First-principles data

Formula, Space group, System, experiment, Functional, Remark, Result
Cd2SSe, P3m1, -, -, PBE+SOC, -, atomic volume 27.8 Å3/atom
CrTiNbN3, No. 164, "ordering with P-3m1 symmetry, 33% of pairs unlike", -, PBEsol, -, N(E) within ~0.4 eV of EF 0.445 states/eV per atom; spin polarisation of the electronic states near the Fermi level 3.19 %; maximum site-projected spin moment 2.269 Bohr magnetons; relative energy vs. P3m1 ordering -1.048 meV atom⁻¹
hafnium germanate, No. 12, -, HfGeO4 (I41/a): volume = 10.34 Å³/atom (diffraction), SevenNet-0+D3(BJ) (machine-learned potential), -, atomic volume 12.9 Å3/atom
PbHgS2, No. 187, -, -, r2SCAN+rVV10, -, ΔEf -0.21 eV/atom
Cs4PF, No. 31, "under biaxial strain of +4.5% in the (001) plane, other dimensions fixed", -, MACE-MPA-0 (machine-learned potential), doubtful: it relaxed to a cell whose proportions differ from the given one's by over 8%, strain energy 17.65 meV atom⁻¹; mean in-plane stress (negative in compression) 1.081 GPa
ordered Sn0.75Si0.25S2, No. 47, -, -, SevenNet-0 (machine-learned potential), doubtful: it relaxed to a cell whose proportions differ from the given one's by over 8%, ΔEf -0.20 eV/atom
Cs2VOF5, No. 63, -, -, PBE+U, -, net spin moment 0.00 μB per atom
AgInCl4, No. 12, "(100) biaxial strain, ε = +1.5%", -, PET-OMAD-S+D3(BJ) (machine-learned potential), -, atomic volume 23.8 Å3/atom
Ba2LaTaO6, No. 12, "under biaxial strain of +2% in the (001) plane, other dimensions fixed", -, RPBE, doubtful, me* 0.79 m_e
Ta3SbO10, No. 99, at a pressure of 9 GPa, -, HSE06@PBE, -, theoretical minimum direct band gap 3.608 eV
ordered Mo0.5W0.5Te2, -, "2D form, -0.75% in-plane biaxial strain", -, HSE06@PBE, -, theoretical minimum direct band gap 1.771 eV
CaMg2Sb2, P-3m1, -, -, PBE, -, static dielectric constant κ 17.6
GaAlBN3, No. 156, -, -, PBEsol, -, me* 0.36 m_e
Mo4Se5S3, Cm, -1% uniaxial strain along [010], -, r2SCAN+D3(BJ), doubtful, me* 0.63 m_e
MgCrO4, Cmcm, +1% uniaxial strain along [001], unstrained MgCrO4 (Cmcm): volume = 11.78 Å³/atom (diffraction), PET-OMAD-S (machine-learned potential), -, atomic volume 12.2 Å3/atom
ordered W0.25Mo0.75N, No. 187, -4.5% [0001] uniaxial strain, -, PBEsol, -, lattice parameter along the a axis 2.874 Å; lattice parameter c 10.84 Å; theoretical density 11.30 g/cm3; nearest-neighbor distance averaged over all atoms 2.125 Å; min. Mo–1NN distance 2.120 Å; maximum distance from Mo to its first-shell neighbors 2.187 Å
ordered WS1.5Se0.5, -, 2D form, -, r2SCAN, doubtful, CBM depth below vacuum 3.66 eV
IrCoAl2, Fm-3m, -, -, PBE, -, N(E) within ~0.2 eV of EF 0.389 states/eV per atom; mean Fermi speed 3.580 10⁵ m/s
LiNb4O5F, P4/mmm, -, -, SevenNet-l3i5 (machine-learned potential), -, shear modulus (VRH average) 48.28 GPa; polycrystalline Young's modulus (Hill) 131.5 GPa; elastic stiffness c11 400.6 GPa; elastic stiffness c12 99.77 GPa; elastic stiffness c13 70.17 GPa; elastic stiffness c33 218.7 GPa
MgCdSnGeO6, R3, +2% uniaxial strain along [1-100], -, PET-MAD-S 1.6 (machine-learned potential), -, strain energy 3.387 meV atom⁻¹; σ_uniaxial (tensile > 0) 5.010 GPa
Fe3Ni3Se8, No. 12, "(001) biaxial strain, ε = -1.5%", -, optB88-vdW, -, N(E) within ~0.4 eV of EF 0.787 states/eV per atom; spin polarisation of the electronic states near the Fermi level -17.48 %; maximum site-projected spin moment 0.843 Bohr magnetons
CsHfF3, No. 221, -, -, PBEsol, -, atomic volume 16.8 Å3/atom
Mo4S3O5, -, 2D form, -, PBEsol, -, wavenumber of the lowest-lying optical phonon at the Brillouin zone centre (negative if imaginary) 189.2 1/cm
Te3MoO12, No. 148, -, -, optB88-vdW, -, atomic volume 13.0 Å3/atom